Computed values

compound	space group	system	experiment	functional	remark	cell volume per atom [Å^3/atom]
Au$_{4}$NF	P-43m, #215	-	-	GGA-PBEsol	doubtful	18.2
Sc$_{2}$InN$_{3}$	Immm, #71	-	-	GGA-PBE	-	12.0
AuAg$_{3}$In$_{4}$	P3m1, #156	+1.6% uniaxial strain along [0001]	-	CHGNet 0.3.0 (machine-learned potential)	-	22.3
ordered Cd$_{0.75}$Zn$_{0.25}$Se	P3m1, #156	-	-	PET-OMAD-S+D3(BJ) (machine-learned potential)	-	25.8
ZrSiC2	P63mc	-	-	PET-MAD-S 1.6 (machine-learned potential)	-	13.5
SnHg$_{3}$Se$_{3}$Te	P4mm, #99	-	-	LDA	-	24.2
Li4NiPdAs4	C2/m	+1% biaxial strain in the (001) plane	-	GGA-PBEsol	-	17.3
Ti$_{2}$PdAu	Pmm2, #25	-	-	PET-MAD-S 1.6 (machine-learned potential)	-	16.0
LiBiZr$_{2}$Se$_{6}$	Pmm2, #25	-	-	LDA	-	28.2
BaTiO$_{3}$	Amm2, #38	+2.4% biaxial strain in the (100) plane	unstrained BaTiO3 (Amm2): volume 12.87 Å³/atom (diffraction)	SevenNet-l3i5 (machine-learned potential)	-	14.0
Ti2WCu3	P3m1	at 15 GPa	-	GGA-PBEsol	-	12.9
Ru$_{5}$Pt$_{3}$Ag$_{2}$	Cmmm, #65	+3% uniaxial strain along [100]	-	GGA-PBE	-	15.2
PdAu$_{3}$	I4/mmm, #139	+0.75% uniaxial strain along [001]	-	EAM (force field)	-	16.4
α-quartz SiO$_{2}$	P3$_{2}$21, #154	-	volume 12.54 Å³/atom (diffraction)	LDA	-	12.3
CaZn$_{5}$O$_{6}$	Cm, #8	-	-	MACE-MPA-0 (machine-learned potential)	-	13.2
LuGe$_{2}$	Cmmm, #65	-2% biaxial strain in the (100) plane	-	GGA-PBEsol	-	18.8